Computed values

formula & symmetry & system & theory & remark & result & experimental value \\
\hline
Ta$_2$WIr & Fm$\bar{3}$m & - & rSCAN & - & volume 16.4 Å3/atom & - \\
Mo$_6$SnPt & Pm$\bar{3}$ & - & r2SCAN meta-GGA & - & v$_t$ (polycrystal) 3.061 km/s; elastic Debye temperature θ$_D$ 404.6 K & - \\
FrLiZnPo2 & I-4m2 & - & PET-MAD-S 1.6 (machine-learned potential) & - & volume 34.8 Å3/atom & - \\
HfGeS$_2$ & R$\bar{3}$m & - & rev-vdW-DF2 & - & lowest zone-center optical phonon frequency (negative if imaginary) 38.94 cm⁻¹ & - \\
Ti$_2$Zr$_2$GeSi & P4mm & - & r2SCAN meta-GGA & doubtful: the average over energy may be far from the value at the Fermi level itself, and can even change the other way & average DOS within approximately ±0.2 eV of the Fermi level 0.787 states/eV per atom & - \\
NaLi$_2$AlF$_6$ & R$\bar{3}$ & - & PET-MAD-S 1.6+D3(BJ) (machine-learned potential) & - & heat of formation -3.48 eV per atom & - \\
sodium nitrite (NaNO$_2$) & C2 & - & RPA@r²SCAN & doubtful: it includes the strain energy of another functional's geometry & heat of formation -0.90 eV per atom & NaNO2 (Imm2): formation enthalpy -358.7 kJ/mol (298 K) \\
In$_2$B$_2$AsP$_3$ & P3m1 & - & HSE06 hybrid DFT & - & heat of formation 0.08 eV per atom & - \\
TePCl & P3m1 & - & HSE06+D3 & - & largest normal-mode wavenumber at the simulation cell's Brillouin-zone center 370.6 cm⁻¹ & - \\
NaCuHgSnS$_4$ & I$\bar{4}$ & - & r²SCAN+SOC & - & average electron effective mass 0.12 m₀ & - \\
BaAuGa3 & I4mm & - & MS0 & - & volume 22.4 Å3/atom & - \\
CsNaCdS2 & I-4m2 & - & r²SCAN-L & - & hole eff. mass (directional harmonic avg.) 0.920 m₀ & - \\
rock-salt strontia & Fm$\bar{3}$m & +1.6% (001) biaxial strain & GGA-PBEsol & - & lowest zone-center optical phonon frequency (negative if imaginary) 170.5 cm⁻¹; direction-averaged optical dielectric constant 3.875; n$_{avg}$ (long-wavelength limit, mean over directions) 1.968; optical birefringence (extraordinary minus ordinary) 0.004 & unstrained SrO (Fm-3m): electronic permittivity 3.5, refractive index 1.87 (at 589.3 nm, 293 K) \\
CaTlO$_6$Br & P312 & - & GGA-PBEsol & without LO-TO splitting & highest phonon wavenumber at q = 0 (without LO–TO splitting) 628 cm⁻¹ & - \\
3R-MoS2 & R3m & at 2 GPa & rev-vdW-DF2 & without LO-TO splitting & highest phonon wavenumber at q = 0 (without LO–TO splitting) 460 cm⁻¹ & MoS2 (P63/mmc) at ambient pressure: highest zone-centre phonon 470 cm⁻¹ (300 K, infrared reflectivity) \\
In$_2$Ga$_2$P$_3$Bi & Cmm2 & - & r2SCAN meta-GGA & without LO-TO splitting & highest phonon wavenumber at q = 0 (without LO–TO splitting) 317 cm⁻¹ & - \\
CaYCuAl & F$\bar{4}$3m & - & PET-OMat-S (machine-learned potential) & - & volume 23.3 Å3/atom & - \\
Ga$_3$AlN$_2$P$_2$ & Cm & +1.5% strain along the [010] axis, no transverse cell relaxation & GGA-PBEsol & - & computed bandgap energy 0.19 eV & - \\
Ag2CdSnTe4 & I-42m & - & r²SCAN0 & - & computed direct gap E$_g$,dir 1.366 eV & - \\
cobalt distannide (CoSn$_2$) & I4/mcm & -1.2% strain applied along the [100] axis & PBEsol+DMFT & - & computed bandgap energy 0.00 eV & - \\
Cu$_{10}$SnGe & C2/m & P = 1.5 GPa & SG4 & - & average DOS within approximately ±0.4 eV of the Fermi level 0.289 states/eV per atom & - \\
Ba$_2$LuWO$_6$ & C2/m & - & GGA-PBEsol & - & lowest zone-center optical phonon frequency (negative if imaginary) 79.46 cm⁻¹ & - \\
Ga3AlP2As2 & R3m & +1% biaxial strain in the (11-20) plane & GFN1-xTB (tight binding) & - & volume 23.0 Å3/atom & - \\
WCrSi$_2$C$_4$ & P3m1 & - & SevenNet-0 (machine-learned potential) & - & single-crystal elastic constant C44 7.88 GPa; Poisson's ratio ν$_H$ in the Hill approximation 0.434; polycrystalline longitudinal sound velocity 6.231 km/s; v$_t$ (polycrystal) 2.131 km/s; elastic Debye temperature θ$_D$ 324.6 K & - \\
Heusler TiCo$_2$Al & Fm$\bar{3}$m & - & PET-OMat-S (machine-learned potential) & - & volume 12.3 Å3/atom & - \\
Ti$_2$Ru$_3$Al & P4/mmm & +3.6% (001) biaxial strain & r2SCAN meta-GGA & - & length of lattice vector a 3.157 Å; unit cell dimension c 8.885 Å; mass density 7.987 g/cm^3; average distance from each atom to its closest neighbor 2.670 Å; smallest first-neighbour distance of aluminum 2.668 Å; d$_{max}$ from Al to its first coordination shell 2.668 Å & - \\
ZnZrO3 & Pnma & - & rigid-ion Morse (force field) & - & bulk modulus K 117 GPa & - \\
BNbO4 & F-43m & - & DSH & - & computed bandgap energy 8.56 eV & - \\
InGaTe$_2$ & I4/mcm & -1.5% strain applied along the [100] axis & r2SCAN meta-GGA & - & volume 30.5 Å3/atom & - \\
tetragonal Hg₄SSeTe₂ & I-42m & -1.2% strain applied along the [110] axis & PET-OMat-S+D3(BJ) (machine-learned potential) & without LO-TO splitting & highest phonon wavenumber at q = 0 (without LO–TO splitting) 232 cm⁻¹ & - \\
Ta$_2$TiWSi$_4$ & Pmm2 & - & PET-OMAD-S (machine-learned potential) & - & heat of formation -0.36 eV per atom & - \\
BSe & R-3m & - & mBEEF & doubtful: the cell may not be fully relaxed & computed bandgap energy 2.30 eV & - \\